DFT results

Within PET-OMAD-S (machine-learned potential), IrCuAl₄ [I422, #97] is found to have a G_Hill of 16.42 GPa, a Young's modulus E in the Hill approximation of 47.21 GPa, an elastic tensor component C11 of 146.6 GPa, an elastic tensor component C12 of 144.2 GPa, an elastic tensor component C13 of 85.80 GPa and an elastic tensor component C33 of 200.8 GPa.
When MgB2 (P6/mmm) is measured, the plasma energy is 6.3 eV (roughly, along c, from the spectral weight below 1.7 eV, at room temperature, by ellipsometry and reflectivity, on a single crystal). When unstrained MgB2 (P6/mmm) is measured, the plasma energy is 6.3 eV (in the basal plane, 295 K, ellipsometry and reflectivity). AlB2-type MgB2 [P6/mmm] (+1.6% uniaxial strain along [0001]) was studied in PBE, where its average DOS within approximately ±0.2 eV of the Fermi level equals 0.235 states/eV per atom, its ⟨v_F⟩ equals 8.306 10⁵ m/s, its direction-averaged Drude plasma frequency equals 6.964 eV, its in-plane Drude plasma frequency equals 7.207 eV, its free-carrier plasma energy in the c direction equals 6.452 eV and its direction-averaged ρλ equals 9.211 10⁻¹⁶ Ω m².
Within PBEsol, ScAlN2 [R-3m] (remark: without LO-TO splitting) is found to have a highest optical phonon frequency at Γ of 681 1/cm.
Experiment gives AlN (wurtzite, P63mc) at ambient pressure a band gap of 6.02 eV (298 K). wurtzite AlN [P63mc] (at 5 GPa) was studied in rSCAN, where its calculated E_gap equals 5.10 eV.
Within PBEsol, AuTa [P4/mmm, #123] is found to have a volume of 16.9 Å3/atom.
As measured, LiAlGe (F-43m) has a volume of 17.81 Å³/atom (293 K, diffraction). LiAlGe [F4̄3m, #216] was studied in vdW-DF-cx, where its volume equals 18.3 Å3/atom.
ordered Sn₀.₂₅Si₀.₇₅ [P4̄m2, #115] (-1.6% uniaxial strain along [100]) was studied in PW91, where its volume equals 23.6 Å3/atom.
When CaC2 (P-1) at ambient pressure is measured, the volume is 16.32 Å³/atom (diffraction). CaC2 [I4/mmm] (at 5 GPa) was studied in PBEsol, where its volume equals 14.4 Å3/atom.
In experiments on CdO (Fm-3m), the volume is 12.94 Å³/atom (diffraction). CdO [Fm3̄m, #225] was studied in PBEsol, where its volume equals 12.9 Å3/atom.
alpha-LiAlO₂ (+1.12% shear strain between [0001] and [1-100]) was studied in PBEsol, where its calculated E_gap equals 6.34 eV.
Measurements on Sr2Ge (Pnma) find a volume of 33.67 Å³/atom (diffraction). Within PET-OMAD-S (machine-learned potential), Sr2Ge [Pnma] is found to have a volume of 32.3 Å3/atom.
Measurements on TaB2 (P6/mmm) find a Debye temperature of 545 K. hexagonal TaB₂ was studied in PBEsol, where its Debye temperature from elastic constants equals 658.0 K.